According to r²SCAN, fluorite-type PtIn2 has a λe-ph of 0.338 and a mean free path of electrons at room temperature of 17.27 nm. According to r²SCAN, fluorite-type PtAl2 (space group Fm-3m, No. 225) (under biaxial strain of +1.5% in the (110) plane) has a λe-ph of 0.443 and a mean free path of electrons at room temperature of 12.82 nm. At the GGA-PBEsol level, C15 CaPt2 (space group Fd-3m, No. 227) shows a λe-ph of 0.519 and a mean free path of electrons at room temperature of 4.717 nm. According to GGA-PBEsol, beta-PdCu (20 GPa) has a λe-ph of 0.109 and a mean free path of electrons at room temperature of 30.07 nm. Measurements on ZrN (Fm-3m) find an electron–phonon coupling constant of 0.67. According to GGA-PBEsol, rock-salt ZrN (space group Fm-3m) (remark: doubtful) has a λe-ph of 0.694. At the r²SCAN level, YAs (space group Fm-3m) (on the lattice of ScAs) shows a λe-ph of 0.091 and a mean free path of electrons at room temperature of 40.93 nm. According to GGA-PBEsol, Cr3Si-type Nb3Rh has a λe-ph of 0.758 and a mean free path of electrons at room temperature of 3.732 nm. At the GGA-PBEsol level, inverse perovskite La3InN shows a λe-ph of 0.367 and a mean free path of electrons at room temperature of 6.162 nm. At the GGA-PBEsol level, rocksalt TiN shows a λe-ph of 0.672 and a mean free path of electrons at room temperature of 4.340 nm. Measurements on SnSb (alloy, R-3m) find an electron–phonon coupling constant of 0.52 (by McMillan's formula, inverted McMillan formula). According to GGA-PBEsol, rocksalt SnSb has a λe-ph of 0.610 and a mean free path of electrons at room temperature of 10.33 nm. When unstrained NbN (phase not stated) is measured, the electron–phonon coupling constant is 0.95 (femtosecond pump-probe reflectivity). At the GGA-PBEsol level, WC-type NbN (space group P-6m2, No. 187) (uniaxial strain ε = -2% along [11-20]) (remark: doubtful) shows a λe-ph of 0.097 and a mean free path of electrons at room temperature of 23.00 nm. In the lab, W (Im-3m) shows an electron–phonon coupling constant of 0.28 (bulk value). According to r²SCAN, W (space group Im-3m, No. 229) has a λe-ph of 0.257 and a mean free path of electrons at room temperature of 19.30 nm. At the r²SCAN level, rocksalt TiC (9 GPa) shows a λe-ph of 0.191 and a mean free path of electrons at room temperature of 26.76 nm. According to GGA-PBEsol, CsCl-type RuGa (4.5 GPa) has a λe-ph of 0.522 and a mean free path of electrons at room temperature of 6.104 nm. At the r²SCAN level, AlB2-type VB2 (space group P6/mmm) (+2.25% shear strain between [0001] and [11-20]) shows a λe-ph of 0.321 and a mean free path of electrons at room temperature of 9.352 nm. According to r²SCAN, Pd (space group Fm-3m) (at 8 GPa) has a λe-ph of 0.362 and a mean free path of electrons at room temperature of 8.728 nm.